{"compound": "perovskite cesium cadmium fluoride", "system": "biaxially strained by -2.4% in the (001) plane, cell otherwise fixed", "method": "PET-OMAD-S+D3(BJ) (machine-learned potential)", "strain-induced change in total energy [meV/atom]": 10.92, "average in-plane normal stress (+ tensile, − compressive) [GPa]": -4.485}
{"compound": "Hf2ZrS4Se2", "system": "two-dimensional (2D) nanosheet", "method": "HSE06@PBE", "EA [eV]": 4.66}
{"compound": "Sr2Ni3O5", "space_group": "Immm, #71", "method": "PBE+U", "formation energy from the elements [eV/atom]": -1.84}
{"compound": "C15 MgZn2", "space_group": "Fd-3m, #227", "method": "MACE-MPA-0 (machine-learned potential)", "mean atomic volume [Å³/atom]": 16.6, "observed": "MgZn2 (P63/mmc): volume = 16.23 Å³/atom (diffraction)"}
{"compound": "RhCo", "space_group": "R-3m, #166", "system": "(11-20)-plane biaxial strain: -3%", "method": "MACE-MPA-0 (machine-learned potential)", "strain-induced change in total energy [meV/atom]": 34.61, "average in-plane normal stress (+ tensile, − compressive) [GPa]": -14.79}
{"compound": "zinc-blende GaN", "space_group": "F-43m", "system": "+2% biaxial strain in the (001) plane", "method": "GW (G0W0@LDA)", "computed lowest direct bandgap [eV]": 2.764, "observed": "unstrained GaN (zincblende, F-43m): band gap = 3.3 eV (0 K, direct)"}
{"compound": "mercury telluride", "space_group": "F-43m, #216", "method": "LDA", "mean atomic volume [Å³/atom]": 33.2, "observed": "volume = 33.85 Å³/atom (diffraction)"}
{"compound": "NbSn2S6", "space_group": "P-3m1, #164", "system": "under 3 GPa", "method": "r²SCAN+rVV10", "near-Fermi-level density of states (DOS, window half-width ≈ 0.2 eV) [states/eV per atom]": 0.249}
{"compound": "Mn2FeO3", "space_group": "P-3m1, #164", "method": "PBEsol", "D_calc [g/cm^3]": 5.951, "average nearest-neighbor distance ⟨dNN⟩ [Å]": 2.138, "a [Å]": 3.049, "c [Å]": 7.405, "⟨dNN⟩ (Fe site, 6-fold coordination) [Å]": 2.148}
{"compound": "ordered InP0.875As0.125", "space_group": "Fmm2, #42", "system": "(001)-plane biaxial strain: +1%", "method": "GFN1-xTB (tight binding)", "strain-induced change in total energy [meV/atom]": 1.196, "average in-plane normal stress (+ tensile, − compressive) [GPa]": 0.719}
{"compound": "ordered Si2.5Ge0.5C2", "space_group": "I-4, #82", "system": "(001)-plane biaxial strain: +1%", "method": "rev-vdW-DF2", "mean atomic volume [Å³/atom]": 12.4}
{"compound": "GeBi2Se2Te2", "space_group": "R3m, #160", "method": "rVV10", "D_calc [g/cm^3]": 6.860, "average nearest-neighbor distance ⟨dNN⟩ [Å]": 2.981, "a [Å]": 4.294, "c [Å]": 41.10, "⟨dNN⟩ (Bi site, 6-fold coordination) [Å]": 3.071}
{"compound": "La2BiAlO6", "space_group": "P4/mmm, #123", "method": "r²SCAN+rVV10", "near-Fermi-level density of states (DOS, window half-width ≈ 0.2 eV) [states/eV per atom]": 0.099}
{"compound": "HfMo2N3", "space_group": "P6_3/mmc, #194", "method": "SevenNet-l3i5 (machine-learned potential)", "formation energy from the elements [eV/atom]": -0.73}
{"compound": "ordered InP0.375As0.625", "space_group": "Amm2, #38", "method": "r2SCAN", "formation energy from the elements [eV/atom]": -0.38}
{"compound": "ordered Hf0.375Ti0.625N", "space_group": "P2/m, #10", "system": "biaxially strained by +3% in the (001) plane, cell otherwise fixed", "method": "r2SCAN", "average nearest-neighbor distance ⟨dNN⟩ [Å]": 2.191, "shortest Ti–X distance (X in the first shell) [Å]": 2.145, "distance from Ti to its farthest first-shell neighbor [Å]": 2.289}
{"compound": "La2IrIn8", "space_group": "P4/mmm, #123", "method": "SCAN", "near-Fermi-level density of states (DOS, window half-width ≈ 0.4 eV) [states/eV per atom]": 0.364}
{"compound": "In5NP3As", "space_group": "Imm2, #44", "method": "r2SCAN", "VRH shear modulus G [GPa]": 34.57, "modulus of elasticity (Hill average) [GPa]": 89.84, "Poisson's ratio from the Hill-averaged bulk and shear moduli": 0.299, "empirically predicted hardness HV [GPa]": 5.220, "longitudinal wave speed cL in a polycrystal [km/s]": 4.789}
{"compound": "Cs2Co2O3", "space_group": "Pnma, #62", "method": "PBE+U", "magnetic moment [μ_B/atom]": 0.00}
{"compound": "NaCl-type lanthanum arsenide", "system": "+1% axial strain in the [111] direction", "method": "PET-OMAD-S (machine-learned potential)", "min. optical phonon freq. at Γ (imag. as negative) [cm⁻¹]": 108.4}
{"compound": "SrLaAuSi3", "space_group": "Amm2", "method": "PET-MAD-S 1.6 (machine-learned potential)", "mean atomic volume [Å³/atom]": 23.0}
{"compound": "cesium manganese iodide", "space_group": "P6_3/mmc, #194", "method": "SevenNet-l3i5 (machine-learned potential)", "formation energy from the elements [eV/atom]": -1.03}
{"compound": "BaSrHf2O6", "space_group": "P4/mmm, #123", "system": "+1.2% shear deformation between [110] and [001]", "method": "r2SCAN", "remark": "doubtful", "reciprocal of the direction-averaged inverse hole effective mass [mₑ]": 1.258}
{"compound": "Mo3N2", "space_group": "R3m, #160", "method": "PET-OMat-S (machine-learned potential)", "VRH shear modulus G [GPa]": 67.35, "modulus of elasticity (Hill average) [GPa]": 187.8, "C11 [GPa]": 414.8, "C12 [GPa]": 218.6, "C13 [GPa]": 252.4, "C33 [GPa]": 394.8}